## IrSeTe [R3, rhombohedral], P_Te center (site 2 of 2), sublattice concentration 1/8
GGA-PBE results
unit-cell parameter a: 8.827 Å
cell parameter along the c axis: 10.98 Å
average of the 4 shortest interatomic distances from the doping site: 2.448 Å
relative change in volume per atom: -2.222 %

## Ga3Al5N8 (gallium aluminum nitride) [P3m1, trigonal], Si_Ga center (site 1 of 3), 8.33% Si substitution
GGA-PBEsol results
unit-cell parameter a: 3.139 Å
cell parameter along the c axis: 20.26 Å
average of the 4 shortest interatomic distances from the doping site: 1.782 Å
relative change in volume per atom: -0.023 %

## BaSi2 (barium silicide) [P6/mmm, hexagonal]
GGA-PBEsol results
unit-cell parameter a: 4.093 Å
cell parameter along the c axis: 5.004 Å
experiment: a = 4.39, c = 4.83 Å (diffraction)

## LuIn2GaO6 (lutetium indium gallium oxide) [R3, rhombohedral], Cl_O center (site 1 of 2), sublattice concentration 1/24
GGA-PBE results
unit-cell parameter a: 5.514 Å
cell parameter along the c axis: 14.79 Å
average of the 4 shortest interatomic distances from the doping site: 2.537 Å
relative change in volume per atom: 3.615 %